## CeAlSn (space group I41md), -2.4% biaxial strain in the (001) plane
DFT (PBEsol) results
volume: 24.2 Å³ per atom

## Ti2HfSr3O9 (space group P4/mmm, tetragonal), +2.4% axial strain in the [001] direction
SevenNet-0 (machine-learned potential) results
volume: 13.1 Å³ per atom

## Ni2Pd3VSiGe2 (space group Pm, monoclinic), (001) plane strained biaxially by -1.2%
DFT (PBEsol) results
volume: 13.4 Å³ per atom

## MoW3Te8 (space group Imm2, orthorhombic)
rev-vdW-DF2 results
volume: 25.4 Å³ per atom

## Al2CoMn (space group P4/mmm, tetragonal)
DFT (PBEsol) results
volume: 11.8 Å³ per atom

## SnSiO4 (space group Cmmm, orthorhombic), -0.5% axial strain in the [100] direction
PBE+D3 results
volume: 10.3 Å³ per atom

## SnGeO2 (space group P4/nmm, tetragonal), (001) plane strained biaxially by +1.5%
rev-vdW-DF2 results
volume: 16.4 Å³ per atom

## CuIn2O4 (space group I4/mmm, tetragonal)
DFT (PBEsol) results
volume: 11.5 Å³ per atom
lab value: volume = 13.51 Å³/atom (diffraction)

## tausonite (TiSrO3)
DFT-LDA results
volume: 11.5 Å³ per atom
lab value: volume = 11.91 Å³/atom (diffraction)

## GeBi4Te7 (space group P-3m1, trigonal), at 6 GPa
DFT-LDA results
volume: 28.6 Å³ per atom

## PdPtFe2 (space group Cmmm, orthorhombic), at 2 GPa
PET-OMat-S (machine-learned potential) results
volume: 12.8 Å³ per atom

## MoTiC (space group P3m1, trigonal), (10-10) plane strained biaxially by +1.2%
DFT (PBE) results
remark: doubtful: the cells may differ in a second way, such as a distortion that only some of them made, so their differences needn't come from the stated change
volume: 12.8 Å³ per atom